Computed values

sphalerite-type cadmium(II) selenide
functional: r²SCAN+rVV10
aa component of the lattice thermal conductivity tensor at 300 K (BTE with r2SCAN force constants): 7.07 W m⁻¹ K⁻¹
b-axis lattice thermal conductivity at 300 K from the Boltzmann transport equation with r2SCAN: 7.07 W m⁻¹ K⁻¹
r2SCAN BTE lattice thermal conductivity along c at 300 K: 7.07 W m⁻¹ K⁻¹
Λ50 at 300 K (phonon BTE, r2SCAN): 145.5 nm
direction-averaged phonon thermal conductivity of the isotopically pure crystal at 300 K from the Boltzmann transport equation with r2SCAN: 7.30 W m⁻¹ K⁻¹
relative weight of four-phonon processes in the scattering of heat-conducting phonons at 300 K (r2SCAN Boltzmann transport): 42.0 %
observed: CdSe (hexagonal, P63mc): thermal conductivity 6.9 W/(m K) (single crystal, along c); CdSe (hexagonal, point group 6mm, P63mc): thermal conductivity 6.2 W/(m K) (single crystal, in the basal plane, 293 K)

ilmenite-type sodium metaniobate [R-3]
functional: r²SCAN
aa component of the lattice thermal conductivity tensor at 300 K (BTE with r2SCAN force constants): 6.13 W m⁻¹ K⁻¹
b-axis lattice thermal conductivity at 300 K from the Boltzmann transport equation with r2SCAN: 6.13 W m⁻¹ K⁻¹
r2SCAN BTE lattice thermal conductivity along c at 300 K: 2.90 W m⁻¹ K⁻¹
Λ50 at 300 K (phonon BTE, r2SCAN): 22.8 nm
direction-averaged phonon thermal conductivity of the isotopically pure crystal at 300 K from the Boltzmann transport equation with r2SCAN: 5.05 W m⁻¹ K⁻¹
relative weight of four-phonon processes in the scattering of heat-conducting phonons at 300 K (r2SCAN Boltzmann transport): 7.0 %

B2CS [I-42d]
functional: r²SCAN
aa component of the lattice thermal conductivity tensor at 300 K (BTE with r2SCAN force constants): 131.54 W m⁻¹ K⁻¹
b-axis lattice thermal conductivity at 300 K from the Boltzmann transport equation with r2SCAN: 131.54 W m⁻¹ K⁻¹
r2SCAN BTE lattice thermal conductivity along c at 300 K: 146.91 W m⁻¹ K⁻¹
Λ50 at 300 K (phonon BTE, r2SCAN): 161.0 nm
direction-averaged phonon thermal conductivity of the isotopically pure crystal at 300 K from the Boltzmann transport equation with r2SCAN: 156.36 W m⁻¹ K⁻¹
relative weight of four-phonon processes in the scattering of heat-conducting phonons at 300 K (r2SCAN Boltzmann transport): 1.2 %

Cd2SnSiAs4 [I-4]
functional: r²SCAN+rVV10
aa component of the lattice thermal conductivity tensor at 300 K (BTE with r2SCAN force constants): 6.13 W m⁻¹ K⁻¹
b-axis lattice thermal conductivity at 300 K from the Boltzmann transport equation with r2SCAN: 6.13 W m⁻¹ K⁻¹
r2SCAN BTE lattice thermal conductivity along c at 300 K: 5.64 W m⁻¹ K⁻¹
Λ50 at 300 K (phonon BTE, r2SCAN): 213.1 nm
direction-averaged phonon thermal conductivity of the isotopically pure crystal at 300 K from the Boltzmann transport equation with r2SCAN: 6.04 W m⁻¹ K⁻¹
relative weight of four-phonon processes in the scattering of heat-conducting phonons at 300 K (r2SCAN Boltzmann transport): 15.4 %

Ga2AlN3 [Imm2]
functional: r²SCAN
aa component of the lattice thermal conductivity tensor at 300 K (BTE with r2SCAN force constants): 149.62 W m⁻¹ K⁻¹
b-axis lattice thermal conductivity at 300 K from the Boltzmann transport equation with r2SCAN: 113.78 W m⁻¹ K⁻¹
r2SCAN BTE lattice thermal conductivity along c at 300 K: 116.80 W m⁻¹ K⁻¹
Λ50 at 300 K (phonon BTE, r2SCAN): 376.0 nm
direction-averaged phonon thermal conductivity of the isotopically pure crystal at 300 K from the Boltzmann transport equation with r2SCAN: 136.72 W m⁻¹ K⁻¹
relative weight of four-phonon processes in the scattering of heat-conducting phonons at 300 K (r2SCAN Boltzmann transport): 2.0 %

Y5AuSe4 [I4/m]
functional: r²SCAN+rVV10
remark: without scattering by electrons; metallic, and in good metals electrons carry most of the heat; the lattice part leaves out scattering by electrons, so may be too high
aa component of the lattice thermal conductivity tensor at 300 K (BTE with r2SCAN force constants): 12.65 W m⁻¹ K⁻¹
b-axis lattice thermal conductivity at 300 K from the Boltzmann transport equation with r2SCAN: 12.65 W m⁻¹ K⁻¹
r2SCAN BTE lattice thermal conductivity along c at 300 K: 18.71 W m⁻¹ K⁻¹
direction-averaged phonon thermal conductivity of the isotopically pure crystal at 300 K from the Boltzmann transport equation with r2SCAN: 15.00 W m⁻¹ K⁻¹
lattice thermal conductivity along the most conductive direction at 300 K (BTE, r2SCAN): 18.71 W m⁻¹ K⁻¹

LaPdSiH [P4/nmm]
functional: r²SCAN
remark: without scattering by electrons; metallic, and in good metals electrons carry most of the heat; the lattice part leaves out scattering by electrons, so may be too high
aa component of the lattice thermal conductivity tensor at 300 K (BTE with r2SCAN force constants): 10.53 W m⁻¹ K⁻¹
b-axis lattice thermal conductivity at 300 K from the Boltzmann transport equation with r2SCAN: 10.53 W m⁻¹ K⁻¹
r2SCAN BTE lattice thermal conductivity along c at 300 K: 6.66 W m⁻¹ K⁻¹
direction-averaged phonon thermal conductivity of the isotopically pure crystal at 300 K from the Boltzmann transport equation with r2SCAN: 9.58 W m⁻¹ K⁻¹
lattice thermal conductivity along the most conductive direction at 300 K (BTE, r2SCAN): 10.53 W m⁻¹ K⁻¹

Cs2AgNbSe4 [Fddd]
functional: r²SCAN
aa component of the lattice thermal conductivity tensor at 300 K (BTE with r2SCAN force constants): 0.55 W m⁻¹ K⁻¹
b-axis lattice thermal conductivity at 300 K from the Boltzmann transport equation with r2SCAN: 0.25 W m⁻¹ K⁻¹
r2SCAN BTE lattice thermal conductivity along c at 300 K: 0.23 W m⁻¹ K⁻¹
Λ50 at 300 K (phonon BTE, r2SCAN): 4.9 nm
direction-averaged phonon thermal conductivity of the isotopically pure crystal at 300 K from the Boltzmann transport equation with r2SCAN: 0.34 W m⁻¹ K⁻¹
relative weight of four-phonon processes in the scattering of heat-conducting phonons at 300 K (r2SCAN Boltzmann transport): 23.6 %

BaSO4 [Pnma]
functional: r²SCAN
aa component of the lattice thermal conductivity tensor at 300 K (BTE with r2SCAN force constants): 0.93 W m⁻¹ K⁻¹
b-axis lattice thermal conductivity at 300 K from the Boltzmann transport equation with r2SCAN: 0.80 W m⁻¹ K⁻¹
r2SCAN BTE lattice thermal conductivity along c at 300 K: 0.79 W m⁻¹ K⁻¹
Λ50 at 300 K (phonon BTE, r2SCAN): 4.8 nm
direction-averaged phonon thermal conductivity of the isotopically pure crystal at 300 K from the Boltzmann transport equation with r2SCAN: 0.84 W m⁻¹ K⁻¹
relative weight of four-phonon processes in the scattering of heat-conducting phonons at 300 K (r2SCAN Boltzmann transport): 44.2 %
observed: thermal conductivity 1.33 W/(m K) (barite, polycrystal, 298 K)

rock-salt magnesium monosulfide
functional: r²SCAN
aa component of the lattice thermal conductivity tensor at 300 K (BTE with r2SCAN force constants): 17.02 W m⁻¹ K⁻¹
b-axis lattice thermal conductivity at 300 K from the Boltzmann transport equation with r2SCAN: 17.02 W m⁻¹ K⁻¹
r2SCAN BTE lattice thermal conductivity along c at 300 K: 17.02 W m⁻¹ K⁻¹
Λ50 at 300 K (phonon BTE, r2SCAN): 18.2 nm
direction-averaged phonon thermal conductivity of the isotopically pure crystal at 300 K from the Boltzmann transport equation with r2SCAN: 17.94 W m⁻¹ K⁻¹
relative weight of four-phonon processes in the scattering of heat-conducting phonons at 300 K (r2SCAN Boltzmann transport): 21.0 %

Mg2CdSe2S [Cmc2_1]
functional: r²SCAN
aa component of the lattice thermal conductivity tensor at 300 K (BTE with r2SCAN force constants): 6.07 W m⁻¹ K⁻¹
b-axis lattice thermal conductivity at 300 K from the Boltzmann transport equation with r2SCAN: 6.13 W m⁻¹ K⁻¹
r2SCAN BTE lattice thermal conductivity along c at 300 K: 7.26 W m⁻¹ K⁻¹
Λ50 at 300 K (phonon BTE, r2SCAN): 139.8 nm
direction-averaged phonon thermal conductivity of the isotopically pure crystal at 300 K from the Boltzmann transport equation with r2SCAN: 6.67 W m⁻¹ K⁻¹
relative weight of four-phonon processes in the scattering of heat-conducting phonons at 300 K (r2SCAN Boltzmann transport): 13.1 %

In2GeTe [I-42d]
functional: r²SCAN
aa component of the lattice thermal conductivity tensor at 300 K (BTE with r2SCAN force constants): 5.71 W m⁻¹ K⁻¹
b-axis lattice thermal conductivity at 300 K from the Boltzmann transport equation with r2SCAN: 5.71 W m⁻¹ K⁻¹
r2SCAN BTE lattice thermal conductivity along c at 300 K: 5.16 W m⁻¹ K⁻¹
Λ50 at 300 K (phonon BTE, r2SCAN): 102.2 nm
direction-averaged phonon thermal conductivity of the isotopically pure crystal at 300 K from the Boltzmann transport equation with r2SCAN: 5.59 W m⁻¹ K⁻¹
relative weight of four-phonon processes in the scattering of heat-conducting phonons at 300 K (r2SCAN Boltzmann transport): 20.2 %

K2As2P [Fmmm]
functional: r²SCAN+rVV10
aa component of the lattice thermal conductivity tensor at 300 K (BTE with r2SCAN force constants): 0.82 W m⁻¹ K⁻¹
b-axis lattice thermal conductivity at 300 K from the Boltzmann transport equation with r2SCAN: 0.95 W m⁻¹ K⁻¹
r2SCAN BTE lattice thermal conductivity along c at 300 K: 0.80 W m⁻¹ K⁻¹
Λ50 at 300 K (phonon BTE, r2SCAN): 15.7 nm
direction-averaged phonon thermal conductivity of the isotopically pure crystal at 300 K from the Boltzmann transport equation with r2SCAN: 0.86 W m⁻¹ K⁻¹
relative weight of four-phonon processes in the scattering of heat-conducting phonons at 300 K (r2SCAN Boltzmann transport): 18.0 %

scandium pyrosilicate (Sc2Si2O7) [P2_1/c]
functional: r²SCAN
aa component of the lattice thermal conductivity tensor at 300 K (BTE with r2SCAN force constants): 7.99 W m⁻¹ K⁻¹
b-axis lattice thermal conductivity at 300 K from the Boltzmann transport equation with r2SCAN: 7.46 W m⁻¹ K⁻¹
r2SCAN BTE lattice thermal conductivity along c at 300 K: 8.20 W m⁻¹ K⁻¹
Λ50 at 300 K (phonon BTE, r2SCAN): 53.5 nm
direction-averaged phonon thermal conductivity of the isotopically pure crystal at 300 K from the Boltzmann transport equation with r2SCAN: 7.94 W m⁻¹ K⁻¹
relative weight of four-phonon processes in the scattering of heat-conducting phonons at 300 K (r2SCAN Boltzmann transport): 9.0 %
observed: Sc2Si2O7 (C2/m): thermal conductivity 9.3 W/(m K) (polycrystal, 295 K, steady-state thermoreflectance)

In6MoO12 [R-3]
functional: r²SCAN
aa component of the lattice thermal conductivity tensor at 300 K (BTE with r2SCAN force constants): 2.06 W m⁻¹ K⁻¹
b-axis lattice thermal conductivity at 300 K from the Boltzmann transport equation with r2SCAN: 2.06 W m⁻¹ K⁻¹
r2SCAN BTE lattice thermal conductivity along c at 300 K: 2.52 W m⁻¹ K⁻¹
Λ50 at 300 K (phonon BTE, r2SCAN): 12.7 nm
direction-averaged phonon thermal conductivity of the isotopically pure crystal at 300 K from the Boltzmann transport equation with r2SCAN: 2.22 W m⁻¹ K⁻¹
relative weight of four-phonon processes in the scattering of heat-conducting phonons at 300 K (r2SCAN Boltzmann transport): 10.9 %

AgTaWO6 [R3]
functional: r²SCAN
aa component of the lattice thermal conductivity tensor at 300 K (BTE with r2SCAN force constants): 4.65 W m⁻¹ K⁻¹
b-axis lattice thermal conductivity at 300 K from the Boltzmann transport equation with r2SCAN: 4.65 W m⁻¹ K⁻¹
r2SCAN BTE lattice thermal conductivity along c at 300 K: 4.60 W m⁻¹ K⁻¹
Λ50 at 300 K (phonon BTE, r2SCAN): 5.6 nm
direction-averaged phonon thermal conductivity of the isotopically pure crystal at 300 K from the Boltzmann transport equation with r2SCAN: 4.64 W m⁻¹ K⁻¹
relative weight of four-phonon processes in the scattering of heat-conducting phonons at 300 K (r2SCAN Boltzmann transport): 10.5 %

BaCaZnP2 [Cmc21]
functional: r²SCAN+rVV10
aa component of the lattice thermal conductivity tensor at 300 K (BTE with r2SCAN force constants): 3.87 W m⁻¹ K⁻¹
b-axis lattice thermal conductivity at 300 K from the Boltzmann transport equation with r2SCAN: 2.20 W m⁻¹ K⁻¹
r2SCAN BTE lattice thermal conductivity along c at 300 K: 2.56 W m⁻¹ K⁻¹
Λ50 at 300 K (phonon BTE, r2SCAN): 41.0 nm
direction-averaged phonon thermal conductivity of the isotopically pure crystal at 300 K from the Boltzmann transport equation with r2SCAN: 2.90 W m⁻¹ K⁻¹
relative weight of four-phonon processes in the scattering of heat-conducting phonons at 300 K (r2SCAN Boltzmann transport): 5.6 %

gadolinium orthovanadate (GdVO4) [I4_1/a]
functional: r²SCAN
remark: without scattering by spins
aa component of the lattice thermal conductivity tensor at 300 K (BTE with r2SCAN force constants): 6.72 W m⁻¹ K⁻¹
b-axis lattice thermal conductivity at 300 K from the Boltzmann transport equation with r2SCAN: 6.72 W m⁻¹ K⁻¹
r2SCAN BTE lattice thermal conductivity along c at 300 K: 5.66 W m⁻¹ K⁻¹
direction-averaged phonon thermal conductivity of the isotopically pure crystal at 300 K from the Boltzmann transport equation with r2SCAN: 6.40 W m⁻¹ K⁻¹
lattice thermal conductivity along the most conductive direction at 300 K (BTE, r2SCAN): 6.72 W m⁻¹ K⁻¹
observed: GdVO4 (I41/amd): thermal conductivity 8.5 W/(m K) (in the basal plane, 295 K, quasi-one-dimensional flash method), thermal conductivity 9.5 W/(m K) (single crystal, along c, undoped, approximate literature average)

barium dihydride (BaH2) [Pnma]
functional: r²SCAN
aa component of the lattice thermal conductivity tensor at 300 K (BTE with r2SCAN force constants): 5.18 W m⁻¹ K⁻¹
b-axis lattice thermal conductivity at 300 K from the Boltzmann transport equation with r2SCAN: 5.78 W m⁻¹ K⁻¹
r2SCAN BTE lattice thermal conductivity along c at 300 K: 5.39 W m⁻¹ K⁻¹
Λ50 at 300 K (phonon BTE, r2SCAN): 22.6 nm
direction-averaged phonon thermal conductivity of the isotopically pure crystal at 300 K from the Boltzmann transport equation with r2SCAN: 5.51 W m⁻¹ K⁻¹
relative weight of four-phonon processes in the scattering of heat-conducting phonons at 300 K (r2SCAN Boltzmann transport): 7.0 %

AgZnInTe3 [Cm]
functional: r²SCAN
aa component of the lattice thermal conductivity tensor at 300 K (BTE with r2SCAN force constants): 2.46 W m⁻¹ K⁻¹
b-axis lattice thermal conductivity at 300 K from the Boltzmann transport equation with r2SCAN: 2.84 W m⁻¹ K⁻¹
r2SCAN BTE lattice thermal conductivity along c at 300 K: 2.28 W m⁻¹ K⁻¹
Λ50 at 300 K (phonon BTE, r2SCAN): 107.7 nm
direction-averaged phonon thermal conductivity of the isotopically pure crystal at 300 K from the Boltzmann transport equation with r2SCAN: 2.56 W m⁻¹ K⁻¹
relative weight of four-phonon processes in the scattering of heat-conducting phonons at 300 K (r2SCAN Boltzmann transport): 25.5 %

ZrTeS [P3m1]
functional: r²SCAN+rVV10
remark: without scattering by electrons
aa component of the lattice thermal conductivity tensor at 300 K (BTE with r2SCAN force constants): 12.15 W m⁻¹ K⁻¹
b-axis lattice thermal conductivity at 300 K from the Boltzmann transport equation with r2SCAN: 12.15 W m⁻¹ K⁻¹
r2SCAN BTE lattice thermal conductivity along c at 300 K: 1.91 W m⁻¹ K⁻¹
direction-averaged phonon thermal conductivity of the isotopically pure crystal at 300 K from the Boltzmann transport equation with r2SCAN: 8.95 W m⁻¹ K⁻¹
κ_lat along the highest-conductivity axis (T = 300 K, r2SCAN+rVV10): 12.2 W m⁻¹ K⁻¹

Al6C3N2 [R-3m]
functional: r²SCAN
remark: without scattering by electrons
aa component of the lattice thermal conductivity tensor at 300 K (BTE with r2SCAN force constants): 44.96 W m⁻¹ K⁻¹
b-axis lattice thermal conductivity at 300 K from the Boltzmann transport equation with r2SCAN: 44.96 W m⁻¹ K⁻¹
r2SCAN BTE lattice thermal conductivity along c at 300 K: 27.34 W m⁻¹ K⁻¹
direction-averaged phonon thermal conductivity of the isotopically pure crystal at 300 K from the Boltzmann transport equation with r2SCAN: 39.13 W m⁻¹ K⁻¹
lattice thermal conductivity along the most conductive direction at 300 K (BTE, r2SCAN): 44.96 W m⁻¹ K⁻¹

ZnMn2O4 [I41/amd]
functional: r²SCAN
remark: without scattering by spins
aa component of the lattice thermal conductivity tensor at 300 K (BTE with r2SCAN force constants): 20.09 W m⁻¹ K⁻¹
b-axis lattice thermal conductivity at 300 K from the Boltzmann transport equation with r2SCAN: 20.09 W m⁻¹ K⁻¹
r2SCAN BTE lattice thermal conductivity along c at 300 K: 12.27 W m⁻¹ K⁻¹
direction-averaged phonon thermal conductivity of the isotopically pure crystal at 300 K from the Boltzmann transport equation with r2SCAN: 17.67 W m⁻¹ K⁻¹
lattice thermal conductivity along the most conductive direction at 300 K (BTE, r2SCAN): 20.09 W m⁻¹ K⁻¹

strontium orthoborate (Sr3(BO3)2) [R-3c]
functional: r²SCAN
aa component of the lattice thermal conductivity tensor at 300 K (BTE with r2SCAN force constants): 1.31 W m⁻¹ K⁻¹
b-axis lattice thermal conductivity at 300 K from the Boltzmann transport equation with r2SCAN: 1.31 W m⁻¹ K⁻¹
r2SCAN BTE lattice thermal conductivity along c at 300 K: 1.27 W m⁻¹ K⁻¹
Λ50 at 300 K (phonon BTE, r2SCAN): 1.8 nm
direction-averaged phonon thermal conductivity of the isotopically pure crystal at 300 K from the Boltzmann transport equation with r2SCAN: 1.40 W m⁻¹ K⁻¹
relative weight of four-phonon processes in the scattering of heat-conducting phonons at 300 K (r2SCAN Boltzmann transport): 24.5 %